Computed values

At the HSE06 level, an Au dopant on a Sn site (Au_Sn) in alpha-PbO2-type tin dioxide (Pbcn, #60) (1/8 substitution) shows an a of 4.698 Å, a cell length b of 5.698 Å, a c-axis lattice parameter of 5.287 Å, a ⟨d_NN⟩ (dopant site, 6-fold coordination) of 2.075 Å and a relative change in volume per atom of -0.032 %.

According to r²SCAN, Zr substituting for Au in beta-Ti3Au (Pm-3n) (25% Zr) has an a of 5.134 Å, a ⟨d_NN⟩ (dopant site, 12-fold coordination) of 2.902 Å and a relative change in volume per atom of 2.744 %.

According to r²SCAN, TiAlN (I-4m2) has an a of 4.171 Å, a c-axis lattice parameter of 8.143 Å, a mass density of 4.165 g/cm3, a mean nearest-neighbor separation of 2.022 Å and a shortest interatomic contact of 2.001 Å.

At the r²SCAN level, an As dopant on a Mo site (As_Mo) in beta-molybdenum disilicide (1/9 substitution) shows an a of 4.644 Å, a c-axis lattice parameter of 6.583 Å, a ⟨d_NN⟩ (dopant site, 10-fold coordination) of 2.701 Å and a relative change in volume per atom of 2.671 %.

According to r²SCAN, a Mg dopant on a Nb site (Mg_Nb) in rhombohedral perovskite potassium niobate (doped with 14.3% magnesium) has an a of 5.699 Å, a c-axis lattice parameter of 6.980 Å, a ⟨d_NN⟩ (dopant site, 6-fold coordination) of 2.088 Å and a relative change in volume per atom of 0.583 %.

According to r²SCAN, D019 Ti3Sn (P6_3/mmc, #194) has an a of 5.891 Å and a c-axis lattice parameter of 4.747 Å. As measured, it has a = 5.916, c = 4.764 Å (D0_19, Ni3Sn type).

At the HSE06 level, a Sr dopant on a Ba site (Sr_Ba) in orthorhombic Ba1 S3 Te1 (Pnma, #62) (doped with 25% strontium) shows an a of 7.516 Å, a cell length b of 6.957 Å, a c-axis lattice parameter of 10.95 Å, a ⟨d_NN⟩ (dopant site, 9-fold coordination) of 3.346 Å and a relative change in volume per atom of -1.685 %.

According to r²SCAN, a P dopant on a Si site (P_Si) (site 1 of 4) in rhombohedral ordered Sn0.2Si0.8C (R3m, #160) (doped with 6.25% phosphorus) has an a of 3.175 Å, a c-axis lattice parameter of 39.09 Å, a ⟨d_NN⟩ (dopant site, 4-fold coordination) of 1.873 Å and a relative change in volume per atom of -0.315 %.

According to r²SCAN, monoclinic ordered Zr0.6Ti0.4N (C2/m, #12) has an a of 5.470 Å, a cell length b of 15.75 Å and a c-axis lattice parameter of 3.146 Å.

At the r²SCAN level, a Hg dopant on a Ga site (Hg_Ga) in monoclinic Al2 Ga1 Sb3 (Cc, #9) (1/6 substitution) shows an a of 7.557 Å, a cell length b of 13.12 Å, a c-axis lattice parameter of 7.566 Å, a ⟨d_NN⟩ (dopant site, 4-fold coordination) of 2.770 Å and a relative change in volume per atom of 0.781 %.

At the r²SCAN level, Ag2CuAl (P2/m) shows an a of 4.719 Å, a cell length b of 2.867 Å and a c-axis lattice parameter of 4.763 Å.

According to r²SCAN, Cu2MnGaSe4 (I-42m) has an a of 5.625 Å and a c-axis lattice parameter of 11.17 Å.

At the r²SCAN level, a Zr dopant on a Hf site (Zr_Hf) (site 1 of 2) in hexagonal As1 C2 Hf4 Te1 (P-6m2, #187) (1/16 substitution) shows an a of 3.475 Å, a c-axis lattice parameter of 12.77 Å, a ⟨d_NN⟩ (dopant site, 3-fold coordination) of 2.366 Å and a relative change in volume per atom of 0.258 %.

At the HSE06 level, RbAgO2 (Cmcm) shows an a of 4.720 Å, a cell length b of 12.41 Å and a c-axis lattice parameter of 5.907 Å.

At the r²SCAN level, Sn substituting for Sb (site 4 of 4) in Ga5AlAs2Sb4 (Pmm2) (1 in 8) shows an a of 4.227 Å, a cell length b of 4.193 Å, a c-axis lattice parameter of 18.17 Å, a ⟨d_NN⟩ (dopant site, 4-fold coordination) of 2.636 Å and a relative change in volume per atom of 0.008 %.

At the HSE06+D3 level, orthorhombic ordered In0.5Ga0.5Se (Imm2, #44) shows an a of 3.883 Å, a cell length b of 33.62 Å, a c-axis lattice parameter of 6.762 Å, a mass density of 5.154 g/cm3, a mean nearest-neighbor separation of 2.504 Å and an average layer-to-layer distance of 8.406 Å.

At the r²SCAN level, an Ag dopant on a Mg site (Ag_Mg) in monoclinic Cu1 Mg1 Y1 (C2/m, #12) (1/12 substitution) shows an a of 10.29 Å, a cell length b of 3.962 Å, a c-axis lattice parameter of 7.474 Å, a ⟨d_NN⟩ (dopant site, 11-fold coordination) of 3.098 Å and a relative change in volume per atom of -1.104 %.

According to r²SCAN, monoclinic ordered InP0.6As0.4 (C2, #5) has an a of 13.38 Å, a cell length b of 5.986 Å and a c-axis lattice parameter of 9.462 Å.

According to r²SCAN, an Al dopant on a Zn site (Al_Zn) (site 2 of 5) in triclinic Cd2 Te7 Zn5 (P1, #1) (1/10 substitution) has an a of 4.445 Å, a cell length b of 7.666 Å, a c-axis lattice parameter of 13.27 Å, a ⟨d_NN⟩ (dopant site, 4-fold coordination) of 2.689 Å and a relative change in volume per atom of 1.369 %.

According to r²SCAN, a Mo dopant on a Nb site (Mo_Nb) in triclinic Cu3 Nb2 O8 (P-1, #2) (1/4 substitution) (remark: not the ground state) has an a of 5.182 Å, a cell length b of 5.479 Å, a c-axis lattice parameter of 5.994 Å, a ⟨d_NN⟩ (dopant site, 6-fold coordination) of 1.963 Å and a relative change in volume per atom of -0.748 %.

According to r²SCAN, a Mn dopant on a Ge site (Mn_Ge) in orthorhombic magnesium germanium nitride (Pna2_1, #33) (1/8 substitution) has an a of 5.527 Å, a cell length b of 6.610 Å, a c-axis lattice parameter of 5.144 Å, a ⟨d_NN⟩ (dopant site, 4-fold coordination) of 1.870 Å and a relative change in volume per atom of 0.088 %.

According to r²SCAN, a P dopant on a Sb site (P_Sb) in hexagonal B1 O3 Sb1 Sr3 (P6_3/mmc, #194) (1/6 substitution) has an a of 5.330 Å, a c-axis lattice parameter of 13.53 Å, a ⟨d_NN⟩ (dopant site, 8-fold coordination) of 3.329 Å and a relative change in volume per atom of -1.556 %.

At the PBEsol level, a Ni dopant on an Ir site (Ni_Ir) in cubic Fe1 In1 Ir1 Ti1 (F-43m, #216) (1/8 substitution) shows an a of 6.130 Å, a ⟨d_NN⟩ (dopant site, 8-fold coordination) of 2.611 Å and a relative change in volume per atom of -0.741 %.

According to HSE06, an Au dopant on an Ag site (Au_Ag) in monoclinic Ag2 Hg1 S2 Se2 Sn1 (C2, #5) (doped with 12.5% gold) has an a of 13.54 Å, a cell length b of 5.837 Å, a c-axis lattice parameter of 5.940 Å, a ⟨d_NN⟩ (dopant site, 4-fold coordination) of 2.734 Å and a relative change in volume per atom of -0.185 %.

At the r²SCAN level, hexagonal Ag3 Pt2 Y3 (P-62m, #189) shows an a of 7.412 Å, a c-axis lattice parameter of 3.672 Å, a mass density of 9.319 g/cm3, a mean nearest-neighbor separation of 2.888 Å and a mean bond length at the Pt site for 9-fold coordination of 2.916 Å.

At the r2SCAN+rVV10 level, a Te dopant on a Se site (Te_Se) (site 5 of 5) in monoclinic ordered Sn0.5Ge0.5S0.125Se0.875 (Pm, #6) (1/14 substitution) shows an a of 4.576 Å, a cell length b of 7.903 Å, a c-axis lattice parameter of 11.22 Å, a ⟨d_NN⟩ (dopant site, 3-fold coordination) of 2.758 Å and a relative change in volume per atom of 1.351 %.

At the r²SCAN level, Cd3SSe2 (Cc) shows an a of 7.405 Å, a cell length b of 12.83 Å and a c-axis lattice parameter of 7.402 Å.

At the r²SCAN level, hexagonal Cu1 Si1 Y1 (P6_3/mmc, #194) shows an a of 4.095 Å and a c-axis lattice parameter of 7.691 Å. Experimentally, it has a = 4.147, c = 7.448 Å (diffraction).

At the r²SCAN level, cubic Ir7 Si6 Ti4 (Im-3m, #229) shows an a of 7.882 Å.

According to r²SCAN, Hf substituting for Ti (3-fold site) in Ti3ZnC2 (P63/mmc) (1 in 24) has an a of 3.074 Å, a c-axis lattice parameter of 18.56 Å, a ⟨d_NN⟩ (dopant site, 3-fold coordination) of 2.191 Å and a relative change in volume per atom of 0.790 %.

According to r²SCAN, Bi substituting for Zr in ZrTi2N3 (P-3m1) (1 in 8) has an a of 3.095 Å, a c-axis lattice parameter of 15.20 Å, a ⟨d_NN⟩ (dopant site, 6-fold coordination) of 2.372 Å and a relative change in volume per atom of 1.600 %.

At the r²SCAN level, a W dopant on a Mn site (W_Mn) in B2 NiMn (Pm-3m, #221) (doped with 12.5% tungsten) shows an a of 2.931 Å, a ⟨d_NN⟩ (dopant site, 8-fold coordination) of 2.526 Å and a relative change in volume per atom of 1.192 %.